Computed values

1. C54 titanium disilicide: DFT-PBEsol average volume per atom 13.8 Å³ per atom; vs observed: volume 14.14 Å³/atom (diffraction)
2. cadmium telluride (CdTe), (110) facet, 9.3 Å thick film: DFT-PBEsol E_surf 0.27 J m-2
3. ordered Hf₀.₅Zr₀.₅O₂ in C2/m, #12, neutral vacancy on the zirconium sublattice, relative to the pure elements, supercell of 36 atoms: MACE-MPA-0 (machine-learned potential) defect formation energy 14.41 eV
4. iron palladium (FePd) in R3̄m, #166, (101̄0) facet, 3.9 Å thick film: SevenNet-l3i5 (machine-learned potential) E_surf 1.33 J m-2
5. BiSbSe3 in R3m, sheet, 3 layers: DFT-HSE06 (remark: doubtful) E_vac − E_CBM 5.09 eV
6. ScHf₅ in P6̄2m, #189, zirconium incorporated on the scandium sublattice, 1 of 6 replaced: DFT-PBEsol average DOS within approximately ±0.4 eV of the Fermi level 0.837 states/eV per atom
7. ordered Ga₀.₅Al₁.₅O₃ in R3, #146: DFT-PBE calculated bandgap energy 4.86 eV; vs observed: Ga0.5Al1.5O3 (alloy, R-3c): band gap 7.88 eV (film, XPS energy-loss onset)
8. Sr2MnO4 in I4/mmm, (001) surface, 18.8 Å film: DFT-PBE (remark: not the ground state) E_surf 0.53 J m-2
9. LiBiBr₄ in C2/m, #12, two-dimensional structure, layer count 1: DFT-r2SCAN ionization potential 7.27 eV
10. tin(IV) sulfide (SnS₂), neutral sulfur-on-tin antisite defect in a sheet, supercell of 36 atoms, under tin-rich conditions: DFT-PBEsol defect formation energy 3.34 eV
11. Nb₃CN₂ in Immm, #71, (001) facet, 9.5 Å thick film: LDA (VWN) average DOS within approximately ±0.2 eV of the Fermi level 0.481 states/eV per atom
12. PtCoO2 in R-3m, (11-20) surface, 5.6 Å film: PBE+U electron work function 4.97 eV
13. Ge3Si in R3m, (11-20) surface, 6.0 Å film, hydrogen-capped: HSE06@PBE ionization potential 4.97 eV
14. SiGe₃C₂O₄ in C2, #5: PBE+D3(BJ) electron effective mass m* 0.39 m₀
15. ordered W₀.₅Mo₀.₅O₃ in Pmc2₁, #26, two-dimensional structure, layer count 1: HSE06@PBE calculated direct gap Eg,dir 3.781 eV
16. NaAlSi in P4/nmm, #129, (100) facet, 4.1 Å thick film: DFT (LDA) E_surf 0.75 J m-2
17. Ni4InSb in P-6m2: PET-OMat-S (machine-learned potential) elastic constant C44 20.20 GPa
18. ordered Hf₀.₇₅Zr₀.₂₅N in R3̄m, #166: DFT (LDA) average DOS within approximately ±0.2 eV of the Fermi level 0.287 states/eV per atom
19. ordered MgSe₀.₇₅Te₀.₂₅ in Cm, #8, (010) facet, 10.8 Å thick film: HSE06+D3(BJ) calculated bandgap energy 3.49 eV
20. In₂GaAlSe₆ in Cm, #8, two-dimensional structure, layer count 1: HSE06@PBE ionization potential 5.87 eV
21. IrCu in R3̄m, #166: PET-OMAD-S (machine-learned potential) formation energy from the elements 0.08 eV per atom
22. CoAl₂ in I4/mmm, #139: DFT-r2SCAN average DOS within approximately ±0.2 eV of the Fermi level 0.470 states/eV per atom, Fermi-surface average of vF 3.273 10⁵ m/s, Voigt–Reuss–Hill shear modulus 70.01 GPa, VRH Young's modulus 183.0 GPa, elastic constant C11 189.6 GPa, elastic constant C12 168.0 GPa
23. H4CdZnO4 in P2/m, sheet, 2 layers: DFT (LDA) ionization potential 4.21 eV
24. ordered Hf₀.₅Zr₀.₅Se₂ in C2/m, #12, two-dimensional structure, layer count 1: DFT-HSE06 ionization potential 5.99 eV
25. In₂GaAs₃ in Imm2, #44: revPBE+D3(BJ) calculated bandgap energy 0.00 eV
26. ordered W₀.₅Mo₀.₅N in P3m1, #156: DFT-PBE elastic constant C13 231.7 GPa, elastic constant C33 624.6 GPa, elastic constant C44 50.86 GPa, ν_VRH 0.378, longitudinal wave speed cL in a polycrystal 5.921 km/s, aggregate shear-wave velocity VS 2.625 km/s
27. HfZrCN in R3m, #160, neutral vacancy on the hafnium sublattice, relative to the pure elements, supercell of 28 atoms: DFT-PBEsol defect formation energy 6.06 eV
28. BaSrHfTiO₆ in Pmm2, #25: DFT-PBE θD from the mean sound velocity 486.2 K
29. Cs3KPb2O6 in Pm: DFT (LDA) electron effective mass m* 0.43 m₀
30. Hf₂SSe₂Te in P3m1, #156, bromine incorporated on the tellurium sublattice, doped with 25% bromine: r2SCAN+D3(BJ) unit cell dimension a 3.747 angstrom, cell parameter along the c axis 12.57 angstrom, average of the 3 shortest interatomic distances from the doping site 2.769 angstrom, per-atom volume change ΔV/V0 -1.241 %
31. L12 Pd₃Fe: DFT-r2SCAN average DOS within approximately ±0.4 eV of the Fermi level 0.761 states/eV per atom, spin polarisation near the Fermi level -44.04 %, maximum site-projected spin moment 3.512 μ_B; vs observed: ordered moment 2.72 μB (Cu3Au type, for Fe, ordered state)
32. TiSiC₂ in P3m1, #156, tantalum incorporated on the titanium sublattice (site 2 of 3), 1 of 9 replaced: DFT-PBE unit cell dimension a 3.207 angstrom, cell parameter along the c axis 16.04 angstrom, average of the 4 shortest interatomic distances from the doping site 2.052 angstrom, per-atom volume change ΔV/V0 0.598 %